DFT results

DFT (r2SCAN) run on Ag₂Sc [I4/mmm] (remark: doubtful: it includes the strain energy of another functional's geometry) finished: formation energy = -0.30 eV/atom
DFT (r2SCAN) run on Cd3SSe2 [Imm2], (100) surface, 6.5 Å film finished: calculated band gap = 1.96 eV
r2SCAN+rVV10 run on AuInO2 [R-3m], neutral O vacancy, 28-atom cell, from the pure elements (remark: doubtful: it includes the strain energy of another functional's geometry) finished: E_form = 2.90 eV
r2SCAN+D3(BJ) run on montroydite (mercury monoxide) finished: cell length a = 6.640 Å, lattice constant b = 5.531 Å, lattice constant c = 3.540 Å [observed: a = 6.612, b = 5.52, c = 3.521 Å (on the paper's own axes)]
HSE06@PBE run on SnPtS [P2₁3], Te_S, 1 of 8 replaced finished: calculated maximum gap around the Fermi energy = 0.888 eV, calculated HOMO-LUMO energy gap ΔEHL = 0.888 eV
rSCAN run on CaSrNa₅P₃(100) surface [I4̄m2], film thickness 9.9 Å finished: electron affinity χ = 2.23 eV
vdW-DF-C09 run on PtSeTe [P3m1], neutral Te-on-Se antisite, 27-atom cell (remark: doubtful) finished: density of electronic states g(E) within roughly 0.4 eV on either side of the Fermi level = 0.337 states/eV per atom
DFT (PBE) run on VTaC₂(110) surface [P4/mmm], film thickness 10.8 Å finished: density of electronic states g(E) within roughly 0.2 eV on either side of the Fermi level = 0.532 states/eV per atom
DFT (PBEsol) run on CoMnF₄(100) surface [Cmmm], film thickness 10.1 Å (remark: not the ground state) finished: nearest-neighbor distance averaged over all atoms = 2.013 Å, z_max − z_min of the slab's atomic positions = 9.127 Å, smallest interatomic separation = 1.978 Å
mBJ run on ordered Hg₀.₂₅Mg₀.₃₇₅Zn₀.₃₇₅S₀.₅Se₀.₅ [P1] finished: calculated band gap = 2.22 eV
DFT (LDA) run on caesium superoxide (CsO₂) [I4/mmm], (001) biaxial strain, ε∥ = -2% finished: density of electronic states g(E) within roughly 0.4 eV on either side of the Fermi level = 1.399 states/eV per atom
PBE+D3 run on MgCaS₂(101̄0) surface [R3̄m], film thickness 5.6 Å finished: ionisation energy = 4.64 eV
DFT (PBE) run on IrRu₂WO₈ [Cmmm] finished: density of electronic states g(E) within roughly 0.4 eV on either side of the Fermi level = 0.611 states/eV per atom
DFT (r2SCAN) run on ThCoSi3 [I4mm], neutral Co vacancy, 25-atom cell finished: density of electronic states g(E) within roughly 0.4 eV on either side of the Fermi level = 0.372 states/eV per atom
r2SCAN+rVV10 run on boron nitride (BN) [P6̄m2], two-dimensional crystal, 3-layer slab finished: ionisation energy = 6.02 eV
DFT (PBE) run on SnPbCs₂Br₆ [P4/mmm] finished: atomic volume = 42.7 Å³/atom
DFT (r2SCAN) run on AuLaO₂ [R3̄m], Ni_Au, x_Ni = 25% (remark: doubtful) finished: calculated maximum gap around the Fermi energy = 0.925 eV
HSEsol run on GaAl₅Se₃S₃, two-dimensional crystal (remark: doubtful) finished: electron affinity χ = 3.69 eV
DFT (PBEsol) run on VPtSi(101̄0) surface [P6₃/mmc], film thickness 10.9 Å finished: surface energy γ = 1.90 J/m2
PET-MAD-S 1.6+D3(BJ) (machine-learned potential) run on Al4GeO8 [C2/m], (001) surface, 7.6 Å film finished: surface energy γ = 1.78 J/m2
DFT (PBE) run on InAl₂N₃(101̄0) surface [P3̄m1], film thickness 13.1 Å finished: calculated band gap = 0.00 eV
DFT (LDA) run on fluorite-type cobalt disilicide(111) surface [Fm3̄m], film thickness 12.3 Å (remark: doubtful: it includes the strain energy of another functional's geometry) finished: surface energy γ = 1.78 J/m2
HSE06@PBE run on hafnium(IV) oxide (HfO₂) [Pbca], (001)-oriented surface, film thickness 15.1 Å finished: calculated minimum direct band gap = 5.117 eV [observed: bulk HfO2 (phase not stated): smallest direct gap = 5.9 eV]
DFT (PBE) run on TaTiSiGe(100) surface [Pmmn], film thickness 7.2 Å finished: density of electronic states g(E) within roughly 0.2 eV on either side of the Fermi level = 0.560 states/eV per atom
HSE06@PBE run on tetragonal strontium acetylide(110) surface [I4/mmm], film thickness 11.6 Å finished: ionisation energy = 5.53 eV
DFT (PBEsol) run on CoAlO3 [R-3] finished: cell length a = 4.786 Å, lattice constant c = 12.85 Å, calculated density = 5.233 g/cm^3, nearest-neighbor distance averaged over all atoms = 1.863 Å, smallest interatomic separation = 1.854 Å
hybrid DFT (HSE06) run on elemental sulfur (S) [P3₂21] finished: calculated maximum gap around the Fermi energy = 3.683 eV, calculated HOMO-LUMO energy gap ΔEHL = 3.683 eV [observed: S (Fddd): band gap = 2.5 eV]
hybrid DFT (HSE06) run on 9R-ZnS [R3m], (11-20) surface, 7.7 Å film finished: calculated band gap = 3.76 eV [observed: bulk ZnS (phase not stated): band gap = 3.7 eV (0 K)]
DFT (PBEsol) run on CsCl-type HgLi(110) surface [Pm3̄m], film thickness 6.9 Å finished: calculated band gap = 0.00 eV
r2SCAN+D3(BJ) run on indium(II) telluride (InTe) [P6₃/mmc], two-dimensional crystal, 3-layer slab finished: direction-averaged hole mass mh (harmonic mean) = 1.325 mₑ
PBE0@PBE run on RbLaCl4 [R-3m], (11-20) surface, 5.1 Å film finished: ionisation energy = 8.43 eV
DFT (PBEsol) run on moly disulfide (MoS₂), Re_Mo in a sheet, x_Re = 25% finished: electron work function = 4.05 eV